First-principles data

| compound | symmetry | system | observed | method | remark | calculated band gap [eV] |
|---|---|---|---|---|---|---|
| lonsdaleite (C) | P63/mmc, #194 | - | C (diamond, Fd-3m): band gap = 5.5 eV (300 K) | LDA | - | 3.12 |
| CO2 | Pnma, #62 | at 3 GPa | - | HSE06+D3 | - | 8.60 |
| Mg2Cd3Se3Te2 | R3m, #160 | -4.5% biaxial strain in the (10-10) plane | - | LDA | doubtful: the gap is so narrow that the bands may be crossed or inverted | 0.07 |
| Sr3V2O8 | R-3m, #166 | -1.5% biaxial strain in the (0001) plane | unstrained Sr3V2O8 (R-3m): optical gap = 3.75 eV (powder, diffuse reflectance edge) | LDA | - | 3.69 |
| LiMnSbO | Pmma | - | - | PBEsol+DMFT | - | 0.00 |
| Au4Cu3 | I4/mmm, #139 | - | - | optB88-vdW | - | 0.00 |
| PbSn4HgSe6 | P2/m | - | - | v2-sregTM | - | 0.00 |
| C8H6S2 | P21/c, #14 | +3.6% shear strain between [001] and [010] | - | HSE06+D3(BJ) | - | 3.38 |
| C2H4FNS | P-1, #2 | - | - | CAM-B3LYP | - | 7.06 |
| Nb2V2B3 | C2/m, #12 | - | - | SCAN+rVV10 | - | 0.00 |
| Ti2Pt3S4Se6 | P3m1 | - | - | rev-vdW-DF2 | - | 0.00 |
| HfNbS3Te | P3m1, #156 | - | - | rev-vdW-DF2 | - | 0.00 |
| CaTiPb2O6 | P4mm | - | - | r2SCAN | - | 0.94 |
| Pt10FeNi | P2/m, #10 | - | - | HSE06 | not the ground state | 0.00 |
| Sc2CoGaGe | C2/m, #12 | - | - | HSE06 | - | 0.00 |
| CdZr3Se | Cmcm, #63 | - | - | PBEsol | - | 0.00 |